formula, symmetry, case, functional, remark, highest phonon wavenumber at q = 0 (without LO–TO splitting) [1/cm], experimental value
cubic Rb2SiF6, -, "+1% strain along [001], no Poisson relaxation", PBE, without LO-TO splitting, 686, "unstrained Rb2SiF6 (Fm-3m): highest zone-centre phonon = 732 cm⁻¹ (powder, infrared absorption in Nujol mull)"
AgNiAl3, R3m, -, MACE-MPA-0 (machine-learned potential), without LO-TO splitting, 296, -
hexagonal close-packed Ge, -, -, PBEsol, without LO-TO splitting, 136, "Ge (P63/mmc): highest zone-centre phonon = 299.4 cm⁻¹ (nanostructure, doped, polarised micro-Raman at room temperature)"
alpha-quartz BeF2, -, -, MACE-MPA-0+D3(BJ) (machine-learned potential), without LO-TO splitting, 827, -
Cd2Be2S3Te, P3m1, -, MACE-MPA-0 (machine-learned potential), without LO-TO splitting, 582, -
BaPbPI, "Pmm2, no. 25", -, PBE, without LO-TO splitting, 247, -
wurtzite ZnSe, "P63mc, no. 186", -, LDA, without LO-TO splitting, 231, "ZnSe (zincblende, F-43m): highest zone-centre phonon = 207 cm⁻¹ (Raman scattering)"
B2AsSb, P3m1, -, PW91, without LO-TO splitting, 649, -
Ta5W5N12, "P321, no. 150", -, MACE-MPA-0 (machine-learned potential), without LO-TO splitting, 510, -
MgZnO2, C2/m, -, PBEsol, without LO-TO splitting, 534, -
HgMgSeTe, "R3m, no. 160", -, PBE, without LO-TO splitting, 272, -
In2GaP3, "Imm2, no. 44", -1.6% uniaxial strain parallel to [001], r2SCAN, without LO-TO splitting, 367, -
Hf2BO, R-3m, -, MACE-MPA-0 (machine-learned potential), without LO-TO splitting, 506, -
WTeSe, -, sheet, MACE-MPA-0 (machine-learned potential), without LO-TO splitting, 262, -
Mn2CoPt, P4/mmm, -, PBEsol, without LO-TO splitting, 302, -
MoWS4, P-6m2, +1% biaxial strain in the (0001) plane, GFN1-xTB (tight binding), doubtful: it relaxed to a cell whose proportions differ from the given one's by over 8%; without LO-TO splitting, 438, -
CuMg4As3, P-6m2, -, PET-OMAD-S (machine-learned potential), without LO-TO splitting, 376, -
GeSi3O8, "C2, no. 5", under an applied pressure of 16 GPa, SevenNet-l3i5 (machine-learned potential), without LO-TO splitting, 1099, -
Ba2IrO4, "I4/mmm, no. 139", +1.5% uniaxial strain parallel to [100], LDA, without LO-TO splitting, 656, -
Ge2SeTe, "P4/mmm, no. 123", under an applied pressure of 1 GPa, r2SCAN, without LO-TO splitting, 92, -
Sr3In3Si2TaO14, "P321, no. 150", -, PBEsol, without LO-TO splitting, 945, -
WMoO6, Cmm2, started as Cmm2 (form 1), PET-OMAD-S (machine-learned potential), without LO-TO splitting, 1010, -
hawleyite (CdS), -, -, PET-OMat-S (machine-learned potential), without LO-TO splitting, 217, "CdS (F-43m): highest zone-centre phonon = 246 cm⁻¹ (film, 4.1 nm, 100 K, in situ resonant Raman)"
HfTi3O8, "I-42m, no. 121", -, PBEsol, without LO-TO splitting, 789, -
GaSe, -, "sheet, +1.6% uniaxial strain along a shortest lattice vector, other dimensions held", PBEsol, without LO-TO splitting, 309, -
CdSnF6, "R-3, no. 148", +1.5% (0001) biaxial strain, PBE, without LO-TO splitting, 572, -
antifluorite Mg2Sn, "Fm-3m, no. 225", under an applied pressure of 0.5 GPa, MACE-MPA-0 (machine-learned potential), without LO-TO splitting, 202, "Mg2Sn (antifluorite, Fm-3m) at ambient pressure: highest zone-centre phonon = 221 cm⁻¹ (ceramic, 300 K, Raman spectroscopy)"
SrCaFe2O4, "I4/mmm, no. 139", -, SevenNet-0 (machine-learned potential), without LO-TO splitting, 435, -
Mg4CdO5, "Immm, no. 71", under an applied pressure of 8 GPa, SevenNet-l3i5+D3(BJ) (machine-learned potential), without LO-TO splitting, 654, -
Rh3Si2Se2, R-3m, -, SevenNet-l3i5 (machine-learned potential), without LO-TO splitting, 331, -
rock-salt CsCl, -, -, PBE+D3(BJ), without LO-TO splitting, 98, "CsCl (Pm-3m): highest zone-centre phonon = 101 cm⁻¹ (film, far-infrared transmission)"
Zn2STe, P-4m2, -, PBE, without LO-TO splitting, 251, -